Calculated properties

Ni3O4 (Fd-3m), +3% biaxial strain in the (001) plane; DFT-PBEsol; density of states within about 0.4 eV of the Fermi level 0.669 states/eV per atom; energy relative to the unstrained cell 10.79 meV/atom; mean in-plane stress, positive in tension 5.735 GPa
TaNb2Ru9 (P4/mmm, tetragonal), uniaxial strain ε = -2.4% along [110]; DFT-r2SCAN; density of states within about 0.4 eV of the Fermi level 1.057 states/eV per atom
PbRuO4 (P-421m, tetragonal), (100) plane strained biaxially by -2%; DFT-PBEsol (remark: doubtful: the average over energy may be far from the value at the Fermi level itself, and can even change the other way); density of states within about 0.4 eV of the Fermi level 0.440 states/eV per atom
PdGe2 (Cmce, orthorhombic); DFT-r2SCAN; density of states within about 0.4 eV of the Fermi level 0.330 states/eV per atom
La3FeAl2O9 (P4/mmm, tetragonal); DFT-PBEsol; density of states within about 0.4 eV of the Fermi level 0.186 states/eV per atom; spin polarisation near the Fermi level -58.66 %; largest spin moment on one atom 2.220 μB
indium antimonide-IV (Cmcm, orthorhombic); DFT-PBEsol; density of states within about 0.4 eV of the Fermi level 0.380 states/eV per atom; shear modulus (Hill average) 21.55 GPa; Young's modulus (Hill average) 56.07 GPa; energy relative to the zinc blende structure 54.20 meV/atom; Poisson's ratio (Hill average) 0.301; longitudinal speed of sound in a polycrystal 3.227 km/s [observed: InSb (F-43m): shear modulus 22.1 GPa (isotropic average of measured elastic constants), Poisson's ratio 0.298 (isotropic average of measured elastic constants), longitudinal speed of sound 3.7 km/s; InSb (zincblende, F-43m): Young's modulus 61.9 GPa (isotropic polycrystal average)]
Fe3IrPt3Ni5 (Pmmm); WC; density of states within about 0.4 eV of the Fermi level 1.029 states/eV per atom; spin polarisation near the Fermi level -36.57 %; largest spin moment on one atom 2.968 μB
CdV2Se4 (Fd-3m); WC; density of states within about 0.4 eV of the Fermi level 0.834 states/eV per atom; spin polarisation near the Fermi level 98.86 %; largest spin moment on one atom 2.139 μB
TaW3S2Se6 (Pm); DFT-PBEsol; density of states within about 0.4 eV of the Fermi level 0.256 states/eV per atom
Ta3SbS10 (P4mm, tetragonal); DFT-PBE; density of states within about 0.4 eV of the Fermi level 0.290 states/eV per atom
Hf3Mo3C2N4 (P3m1, trigonal); DFT-r2SCAN; density of states within about 0.4 eV of the Fermi level 0.406 states/eV per atom
InCuO (Cmme, orthorhombic); revTPSS; density of states within about 0.4 eV of the Fermi level 0.165 states/eV per atom
MnSb (P63/mmc), started as P63/mmc; DFT-r2SCAN; density of states within about 0.4 eV of the Fermi level 0.427 states/eV per atom; spin polarisation near the Fermi level 3.85 %; largest spin moment on one atom 3.462 μB [observed: ordered moment 3.3 μB (powder, for Mn, 293 K, form factor extrapolated to H = 0, neutron diffraction)]
CuV2S4 (Fd-3m, cubic); DFT-r2SCAN; density of states within about 0.4 eV of the Fermi level 0.596 states/eV per atom; spin polarisation near the Fermi level 92.95 %; largest spin moment on one atom 1.528 μB
CoNi3Si8 (Pmmm, orthorhombic), (001) plane strained biaxially by -1%; vdW-DF2; density of states within about 0.4 eV of the Fermi level 0.206 states/eV per atom
orthorhombic TiNiSi (Pnma); RPBE; density of states within about 0.4 eV of the Fermi level 0.558 states/eV per atom
TaMo3S8 (P-6m2, hexagonal); DFT-r2SCAN (remark: doubtful); density of states within about 0.4 eV of the Fermi level 0.171 states/eV per atom
In4Al2Sb2PN3 (Pm, monoclinic); r2SCAN+SOC (remark: doubtful); density of states within about 0.4 eV of the Fermi level 0.130 states/eV per atom
Sn5CuO6 (P4mm, tetragonal), at 4 gigapascals; r2SCAN+D3(BJ); density of states within about 0.4 eV of the Fermi level 0.134 states/eV per atom
TiMoS2Se2 (P3m1, trigonal), uniaxial strain ε = +0.5% along [11-20]; GFN1-xTB (tight binding) (remark: doubtful: it relaxed to a cell whose proportions differ from the given one's by over 8%); density of states within about 0.4 eV of the Fermi level 0.456 states/eV per atom; energy relative to the unstrained cell 0.214 meV/atom; uniaxial stress, positive in tension 0.541 GPa
HfZr2NbO8 (Pmm2, orthorhombic), (001) plane strained biaxially by +3.6%; WC (remark: doubtful: the average over energy may be far from the value at the Fermi level itself, and can even change the other way); density of states within about 0.4 eV of the Fermi level 0.249 states/eV per atom
Ca2In (Pnma); DFT-r2SCAN; density of states within about 0.4 eV of the Fermi level 0.704 states/eV per atom
ordered Zr0.75Ti0.25PtSi (Pm, monoclinic), (001) plane strained biaxially by -1%; DFT-r2SCAN (remark: doubtful: the average over energy may be far from the value at the Fermi level itself, and can even change the other way); density of states within about 0.4 eV of the Fermi level 0.278 states/eV per atom
NbW2C3 (P63/mmc, hexagonal); WC (remark: doubtful); density of states within about 0.4 eV of the Fermi level 0.304 states/eV per atom